compound	symmetry	system	method	remark	result	lab value
Mo₂SeTe₃	P1, triclinic	P substituting for Se (P_Se) (site 1 of 2), site fraction 1/4	r2SCAN+rVV10	-	a 3.490 Å; b-axis lattice constant 6.034 Å; unit-cell parameter c 14.22 Å; mean dopant–neighbour distance over the 3 closest atoms 2.390 Å; relative change in mean atomic volume -1.027 %	-
mercury zinc sulfide HgZn₂S₃	P2₁, monoclinic	Ag substituting for Hg (Ag_Hg), site fraction 1/4	r²SCAN	-	a 3.851 Å; b-axis lattice constant 6.401 Å; unit-cell parameter c 10.53 Å; mean dopant–neighbour distance over the 4 closest atoms 2.490 Å; relative change in mean atomic volume -1.110 %	-
Sc-Cu-Ga compound Sc₃Cu₂Ga₉	Immm, orthorhombic	-	r²SCAN	-	a 4.015 Å; b-axis lattice constant 9.753 Å; unit-cell parameter c 11.72 Å	-
magnesium indium vanadium oxide Mg₂InVO₆	R3, rhombohedral	-	r²SCAN	-	a 5.156 Å; unit-cell parameter c 13.82 Å	-
Sr-Cu compound SrCu₁₂	C2/m, monoclinic	-	PBEsol	-	a 9.713 Å; b-axis lattice constant 8.448 Å; unit-cell parameter c 4.796 Å	-
cadmium zinc oxide CdZn₇O₈	Pmm2, orthorhombic	-	r²SCAN	-	a 3.253 Å; b-axis lattice constant 13.13 Å; unit-cell parameter c 4.594 Å	-
silver iron fluoride AgFeF₄	Cmcm, orthorhombic	Ru substituting for Fe (Ru_Fe), site fraction 1/6	r²SCAN	not the ground state	a 3.905 Å; b-axis lattice constant 11.28 Å; unit-cell parameter c 7.518 Å; mean dopant–neighbour distance over the 6 closest atoms 1.971 Å; relative change in mean atomic volume 0.695 %	-
Ti3RhZn2	P4mm	Cd substituting for Zn (next to 1 Rh, 9 Ti and 4 Zn), 1 in 8	r²SCAN	-	a 3.164 Å; unit-cell parameter c 9.275 Å; mean dopant–neighbour distance over the 14 closest atoms 2.959 Å; relative change in mean atomic volume 1.764 %	-
Mg3Au4Sn	Im-3m	Sb substituting for Sn, 1 in 4	r²SCAN	-	a 6.669 Å; mean dopant–neighbour distance over the 8 closest atoms 2.930 Å; relative change in mean atomic volume 0.686 %	-
cobalt hafnium silicide Co₂HfSi₂	I4/mmm, tetragonal	Ir substituting for Hf (Ir_Hf), with 20% iridium	r²SCAN	-	a 3.700 Å; unit-cell parameter c 9.585 Å; mean dopant–neighbour distance over the 16 closest atoms 2.987 Å; relative change in mean atomic volume 0.400 %	-
Sr₂ZnPBi	Cmc2₁, orthorhombic	Te substituting for P (Te_P), with 16.7% tellurium	r²SCAN	-	a 4.561 Å; b-axis lattice constant 16.50 Å; unit-cell parameter c 8.000 Å; mean dopant–neighbour distance over the 2 closest atoms 2.991 Å; relative change in mean atomic volume 3.082 %	-
silver gold selenide Ag₃AuSe₂	R32, rhombohedral	-	PBEsol	-	a 7.264 Å; unit-cell parameter c 8.392 Å; crystal density 8.814 g/cm³; average nearest-neighbor distance 2.624 Å; minimum interatomic distance 2.480 Å	Ag3AuSe2 (fischesserite, I4132): density = 9.1 g/cm³ (X-ray density)
tantalum tungsten nitride Ta₂WN₃	P31m, trigonal	Nb substituting for Ta (Nb_Ta), site fraction 1/12	r²SCAN	-	a 5.188 Å; unit-cell parameter c 2.900 Å; mean dopant–neighbour distance over the 6 closest atoms 2.181 Å; relative change in mean atomic volume 0.052 %	-
Sr-Mg-Al compound Sr₃MgAl₈	R3m, rhombohedral	Tl substituting for Al (Tl_Al) (site 2 of 4), site fraction 1/32	r²SCAN	-	a 5.741 Å; unit-cell parameter c 28.38 Å; mean dopant–neighbour distance over the 6 closest atoms 3.040 Å; relative change in mean atomic volume 0.962 %	-
hafnium palladium germanide HfPdGe	P31m, trigonal	Sb substituting for Ge (Sb_Ge) (next to 6 Hf and 3 Pd), site fraction 1/9	r²SCAN	-	a 6.772 Å; unit-cell parameter c 3.881 Å; mean dopant–neighbour distance over the 9 closest atoms 2.816 Å; relative change in mean atomic volume 1.663 %	-
Ga₃Al₃P₄As₂	P4̄m2, tetragonal	In substituting for Ga (In_Ga) (next to 4 As), site fraction 1/12	r²SCAN	-	a 3.929 Å; unit-cell parameter c 16.63 Å; mean dopant–neighbour distance over the 4 closest atoms 2.572 Å; relative change in mean atomic volume 0.957 %	-
Hf-Mn compound HfMn	Fd3̄m, cubic	-	r²SCAN	doubtful: the cells may be in different spin or electronic states, so their differences needn't come from the stated change	a 11.52 Å	a = 11.812 Å (Ti2Ni type)
calcium rhodium nitride CaRhN	P4₂/mmc, tetragonal	Mn substituting for Rh (Mn_Rh), site fraction 1/8	r²SCAN	-	a 3.745 Å; unit-cell parameter c 6.880 Å; mean dopant–neighbour distance over the 2 closest atoms 1.838 Å; relative change in mean atomic volume -0.662 %	-
BaAgSb	P63/mmc	Cd substituting for Ag, 1 in 8	r²SCAN	-	a 4.876 Å; unit-cell parameter c 9.346 Å; mean dopant–neighbour distance over the 3 closest atoms 2.851 Å; relative change in mean atomic volume 0.765 %	-
Ag-Zn-Al compound Ag₂Zn₅Al	I4/mmm, tetragonal	-	r²SCAN	-	a 5.547 Å; unit-cell parameter c 7.862 Å	-
Co-Pt-Cu compound Co₃Pt₂Cu₃	Pmmm, orthorhombic	-	PBEsol	-	a 3.620 Å; b-axis lattice constant 3.706 Å; unit-cell parameter c 7.216 Å	-
GaAlP2	Pmm2	-	r²SCAN	-	a 3.866 Å; b-axis lattice constant 11.60 Å; unit-cell parameter c 5.465 Å	-
wolframite-type GaTaO₄	P2/c, monoclinic	Ir substituting for Ta (Ir_Ta), site fraction 1/4	HSE06	-	a 4.562 Å; b-axis lattice constant 5.548 Å; unit-cell parameter c 4.982 Å; mean dopant–neighbour distance over the 6 closest atoms 1.961 Å; relative change in mean atomic volume -0.779 %	-
antiperovskite Sr₃SnO	-	-	r²SCAN	-	a 5.147 Å	a = 5.139 Å (cubic antiperovskite, single crystal, literature diffraction value)
Cd₃S₂Te	P6₃mc, hexagonal	-	HSE06	-	a 4.320 Å; unit-cell parameter c 21.19 Å; crystal density 5.128 g/cm³; average nearest-neighbor distance 2.593 Å; minimum interatomic distance 2.541 Å	-
Sn₂Ge₃S₂Se₃	Cm, monoclinic	Li substituting for Ge (Li_Ge) (site 1 of 3), site fraction 1/9	PBEsol	-	a 6.958 Å; b-axis lattice constant 3.929 Å; unit-cell parameter c 16.33 Å; mean dopant–neighbour distance over the 6 closest atoms 2.763 Å; relative change in mean atomic volume -1.550 %	-
Hg₂Ge₂P₃As	C2, monoclinic	S substituting for P (S_P) (site 2 of 2), site fraction 1/12	r²SCAN	-	a 12.41 Å; b-axis lattice constant 5.806 Å; unit-cell parameter c 5.845 Å; mean dopant–neighbour distance over the 4 closest atoms 2.643 Å; relative change in mean atomic volume 1.543 %	-
lithium oxide Li₂O	Fm3̄m, cubic	-	HSE06	-	a 4.567 Å	a = 4.611 Å (anti-fluorite, 298 K)
Ba2SrRuO6	I4/m	N substituting for O (6-fold site), 1 in 24	r²SCAN	not the ground state	a 5.981 Å; unit-cell parameter c 8.704 Å; mean separation between the doped site and its nearest neighbour (NN) 1.700 Å; relative change in mean atomic volume 0.333 %	-
nickel bismuth telluride NiBiTe	Pmn2₁, orthorhombic	Al substituting for Ni (Al_Ni), site fraction 1/8	r²SCAN	-	a 4.028 Å; b-axis lattice constant 5.467 Å; unit-cell parameter c 6.544 Å; mean dopant–neighbour distance over the 6 closest atoms 2.813 Å; relative change in mean atomic volume 2.876 %	-
Mg-Er compound MgEr₂	I4/mmm, tetragonal	-	PBEsol	-	a 3.625 Å; unit-cell parameter c 13.17 Å; crystal density 6.887 g/cm³; average nearest-neighbor distance 3.271 Å; minimum interatomic distance 3.271 Å	-
V-W-Ru compound VWRu	-	slab model of the (100) surface, ca. 8 Å thick	PBEsol	-	a 3.029 Å; b-axis lattice constant 9.198 Å; average nearest-neighbor distance 2.465 Å; vertical height h between the lowest and highest atoms 5.928 Å	-